Calculated properties

Calculations on monoclinic Co11O16 (space group C2/m) with r2SCAN+U yield an average volume per atom of 9.6 Å^3/atom.

With r2SCAN+rVV10, we obtain for orthorhombic Bi2PtCs2 (space group Cmcm) an average volume per atom of 39.7 Å^3/atom.

With r2SCAN+rVV10, we obtain for orthorhombic Bi2RbBrF6 (space group Cmmm) an average volume per atom of 18.6 Å^3/atom.

With r2SCAN, we obtain for rhombohedral Zr3HfCs2O9 (space group R3m) an average volume per atom of 15.8 Å^3/atom.

Calculations on monoclinic (C4H4N2)(CNBr)2 (space group C2/m) with r2SCAN+D4 yield an average volume per atom of 14.6 Å^3/atom.

With r2SCAN+rVV10, we obtain for Cs2Pd (space group Pnma) (no spin) an average volume per atom of 40.5 Å^3/atom.

Calculations on AgCuS4 (space group P2/m) with r2SCANh yield an average volume per atom of 18.1 Å^3/atom.

Calculations on Li5PCl2 (space group R-3m) with r2SCAN yield an average volume per atom of 18.1 Å^3/atom.

With r2SCAN, we obtain for monoclinic Be2NaKF6 (space group P21) an average volume per atom of 14.2 Å^3/atom.

With r2SCAN+rVV10, we obtain for KNaCu2O4 (space group Cmcm) an average volume per atom of 13.2 Å^3/atom.

With rev-vdW-DF2, we obtain for hexagonal Cs2Se (space group P63/mmc) an average volume per atom of 40.3 Å^3/atom.

Calculations on NaAlSi (space group P4/nmm) with r2SCANh yield an average volume per atom of 20.6 Å^3/atom. When it is measured, the volume is 21.03 Å³/atom (diffraction).

With r2SCAN, we obtain for monoclinic BiAcRa2O6 (space group C2/m) an average volume per atom of 18.3 Å^3/atom.

Calculations on cubic Rh6Ti2B (space group Fm-3m) with r2SCAN yield an average volume per atom of 13.4 Å^3/atom.

Calculations on rhombohedral Bi2CdCs4 (space group R-3m) with r2SCAN+rVV10 yield an average volume per atom of 56.4 Å^3/atom.

With PBE, we obtain for tetragonal Co3La4O10 (space group I4/mmm) an average volume per atom of 12.1 Å^3/atom.